Computed values

compound & space group & case & functional & remark & result & lab value \\
\hline
Ta$_2$Ni$_5$ & C2/c & neutral nickel monovacancy (V$_{\mathrm{Ni}}$) (11-fold site), 28 atoms per supercell & HISS & - & near-Fermi-level density of states (DOS, window half-width ≈ 0.4 eV) 0.537 states/eV per atom & - \\
Sr$_2$RhPd$_3$In$_4$ & C222 & - & HSE06 & - & near-Fermi-level density of states (DOS, window half-width ≈ 0.4 eV) 0.419 states/eV per atom & - \\
hexagonal Ni$_3$In & - & substitutional platinum on the nickel site (Pt$_{\mathrm{Ni}}$), substituted fraction x = 1/18 & MS1 & - & near-Fermi-level density of states (DOS, window half-width ≈ 0.4 eV) 0.621 states/eV per atom; spin polarization near the Fermi level -36.72 %; largest local spin magnetic moment μ$_{spin}$ 0.543 μ_B & - \\
Ta$_2$NbN$_3$ & P6$_3$/mmc & neutral niobium monovacancy (V$_{\mathrm{Nb}}$), 48 atoms per supercell & HSE12 & - & near-Fermi-level density of states (DOS, window half-width ≈ 0.4 eV) 0.204 states/eV per atom & - \\
Hf$_2$ZrNbN$_4$ & P4/mmm & neutral niobium monovacancy (V$_{\mathrm{Nb}}$), 32 atoms per supercell & OFR2 & - & near-Fermi-level density of states (DOS, window half-width ≈ 0.4 eV) 0.345 states/eV per atom & - \\
PtTe & R-3m & substitutional tantalum on the platinum site (Ta$_{\mathrm{Pt}}$), substituted fraction x = 1/14 & rVV10 & - & near-Fermi-level density of states (DOS, window half-width ≈ 0.4 eV) 0.509 states/eV per atom & - \\
hP12-WB2 & P63/mmc & V substituting for W, 1 in 16 & HSE06 & - & near-Fermi-level density of states (DOS, window half-width ≈ 0.4 eV) 0.216 states/eV per atom & - \\
Y$_4$SiSeS$_2$ & P2/m & neutral sulfur monovacancy (V$_{\mathrm{S}}$) (site 1 of 2), 32 atoms per supercell & r2SCAN & - & near-Fermi-level density of states (DOS, window half-width ≈ 0.4 eV) 0.342 states/eV per atom & - \\
Ta$_3$Mo & Pmma & neutral tantalum monovacancy (V$_{\mathrm{Ta}}$) (site 2 of 3), 32 atoms per supercell & SCAN+rVV10 & - & near-Fermi-level density of states (DOS, window half-width ≈ 0.4 eV) 0.910 states/eV per atom & - \\
ScHfPt$_4$In$_2$ & P-6m2 & substitutional tungsten on the hafnium site (W$_{\mathrm{Hf}}$), substituted fraction x = 1/4 & r²SCAN-L & - & near-Fermi-level density of states (DOS, window half-width ≈ 0.4 eV) 0.499 states/eV per atom & - \\
Hf$_2$Ni$_{12}$Si$_7$ & P-3 & substitutional arsenic on the silicon site (As$_{\mathrm{Si}}$) (6-fold site), substituted fraction x = 1/14 & HSE06 & doubtful: the average over energy may be far from the value at the Fermi level itself, and can even change the other way & near-Fermi-level density of states (DOS, window half-width ≈ 0.4 eV) 0.366 states/eV per atom & - \\
Hf$_5$CdSi$_4$ & P1 & near pair & PBEsol & - & near-Fermi-level density of states (DOS, window half-width ≈ 0.4 eV) 0.503 states/eV per atom & - \\
MgPtAl5 & P4/mmm & neutral Mg-on-Pt antisite, 28-atom cell & OFR2 & - & near-Fermi-level density of states (DOS, window half-width ≈ 0.4 eV) 0.345 states/eV per atom & - \\
MgV2O4 & Imma & - & optB88-vdW & - & near-Fermi-level density of states (DOS, window half-width ≈ 0.4 eV) 0.417 states/eV per atom; spin polarization near the Fermi level 92.55 %; largest local spin magnetic moment μ$_{spin}$ 2.013 μ_B & MgV2O4 (tetragonally distorted spinel, I-4m2): ordered moment 0.47 μB (for V, neutron diffraction) \\
Si$_5$CGe$_4$ & Cm & substitutional aluminum on the silicon site (Al$_{\mathrm{Si}}$) (site 4 of 5), substituted fraction x = 1/20 & HSE06 & - & near-Fermi-level density of states (DOS, window half-width ≈ 0.4 eV) 0.088 states/eV per atom & - \\
HfZr$_2$MoN$_4$ & P3m1 & substitutional carbon on the nitrogen site (C$_{\mathrm{N}}$) (next to 3 Hf and 3 Mo), substituted fraction x = 1/16 & optB88-vdW & - & near-Fermi-level density of states (DOS, window half-width ≈ 0.4 eV) 0.498 states/eV per atom & - \\
YAu$_3$Ga$_2$ & P-1 & neutral antisite yttrium on the gold sublattice (Y$_{\mathrm{Au}}$) (next to 3 Au, 5 Ga and 2 Y), 24 atoms per supercell & HISS & - & near-Fermi-level density of states (DOS, window half-width ≈ 0.4 eV) 0.294 states/eV per atom & - \\
NbW2MoS8 & Imm2 & - & HSE06+D3(BJ) & - & near-Fermi-level density of states (DOS, window half-width ≈ 0.4 eV) 0.206 states/eV per atom & - \\
V$_{15}$Co & Cmmm & substitutional manganese on the vanadium site (Mn$_{\mathrm{V}}$) (site 2 of 7), Mn doping level: 3.33% & r2SCAN & - & near-Fermi-level density of states (DOS, window half-width ≈ 0.4 eV) 1.326 states/eV per atom & - \\
V$_2$CS$_2$ & R-3m & substitutional bismuth on the sulfur site (Bi$_{\mathrm{S}}$), substituted fraction x = 1/14 & rVV10 & - & near-Fermi-level density of states (DOS, window half-width ≈ 0.4 eV) 0.443 states/eV per atom & - \\
V$_3$Fe & Pm-3n & substitutional cobalt on the iron site (Co$_{\mathrm{Fe}}$), substituted fraction x = 1/8 & HSE06 & - & near-Fermi-level density of states (DOS, window half-width ≈ 0.4 eV) 0.521 states/eV per atom & - \\
TaMoCo$_5$Pt & Amm2 & - & AM05 & - & near-Fermi-level density of states (DOS, window half-width ≈ 0.4 eV) 0.912 states/eV per atom; spin polarization near the Fermi level -6.65 %; largest local spin magnetic moment μ$_{spin}$ 0.388 μ_B & - \\
Ru$_3$Pt & P6$_3$/mmc & substitutional silver on the ruthenium site (Ag$_{\mathrm{Ru}}$), substituted fraction x = 1/18 & r2SCAN & - & near-Fermi-level density of states (DOS, window half-width ≈ 0.4 eV) 1.071 states/eV per atom & - \\
MgCo6SbAs3 & P-6m2 & - & r2SCAN & - & near-Fermi-level density of states (DOS, window half-width ≈ 0.4 eV) 0.538 states/eV per atom; spin polarization near the Fermi level -5.58 %; largest local spin magnetic moment μ$_{spin}$ 1.233 μ_B & - \\